Computed values

Crystal, Space group, System, lab value, Functional, Remark, Result
beta-tin Si, I41/amd, -, -, GGA-PBE, -, average DOS within approximately ±0.2 eV of the Fermi level 0.351 states/eV per atom; average band velocity magnitude at EF 12.60 10⁵ m/s
cubic Na2O, Fm-3m, external pressure of 10 GPa, -, PBE+D3, -, calculated minimum direct band gap 2.761 eV
rock-salt LiCl, Fm-3m, +3.6% equibiaxial strain in (001), -, r²SCAN, doubtful, hole effective mass mh* harmonically averaged over directions 1.154 m_0
rhombohedral TlBiS2, R-3m, external pressure of 4 GPa, "TlBiS2 (R-3m): bulk modulus = 37.65 GPa (powder, equation of state under pressure)", PET-OMAD-S (machine-learned potential), -, K0 63 GPa
Rh3Ag, P4/mmm, -, -, MACE-MPA-0 (machine-learned potential), -, VRH shear modulus G 75.44 GPa; VRH-averaged elastic modulus E 197.1 GPa; C11 333.6 GPa; C12 78.41 GPa; C13 125.1 GPa; C33 217.8 GPa
D022 TaAl3, I4/mmm, -, resistivity = 141.9 μΩ cm, r²SCAN, doubtful, e-ph resistivity at 300 K (I ∥ ab) 22.66 μΩ·cm; c-axis electron-phonon resistivity at 300 K 23.74 μΩ·cm; λ 0.107; electronic mean free path ℓ at 300 K 34.15 nm
zinc-blende CdTe, F-43m, -1% uniaxial strain along [111], "unstrained CdTe (zincblende, F-43m): hole mass = 0.63 m_e (300 K)", revTPSS, -, "hole effective mass mh* harmonically averaged over directions 0.182 m_0; strain energy per atom 0.525 meV atom⁻¹; σ (uniaxial, tension positive) -0.466 GPa"
trigonal AgAl3, P-3m1, -, -, AM05, -, average DOS within approximately ±0.2 eV of the Fermi level 0.330 states/eV per atom; average band velocity magnitude at EF 10.73 10⁵ m/s
rhombohedral YInN2, R-3m, -, -, PET-OMat-S+D3(BJ) (machine-learned potential), -, volume 13.5 Å³ per atom
cubic CoAgAl2, Fm-3m, -, -, r²SCAN, -, ΘD (elastic) 376.4 K
rhombohedral Ta2Nb3, R-3m, -, -, PET-OMat-S (machine-learned potential), -, E_form 0.00 eV/atom
rock-salt InSe, -, -, -, GGA-PBEsol, -, volume 24.5 Å³ per atom
antifluorite Li2S, Fm-3m, -, "highest zone-centre phonon = 373 cm⁻¹ (powder, Raman spectroscopy)", GGA-PBEsol, without LO-TO splitting, ω_max(Γ) 387 cm^-1
cubic SrCl2, -, +3% equibiaxial strain in (001), unstrained SrCl2 (Fm-3m): volume = 28.23 Å³/atom (diffraction), LAK, -, volume 30.0 Å³ per atom
trigonal PdCuSn2, P-3m1, -, -, r²SCAN, -, calculated band gap 0.00 eV
AlB2-type TiB2, P6/mmm, -, formation enthalpy = -323.8 kJ/mol (298 K), GGA-PBE, -, E_form -1.06 eV/atom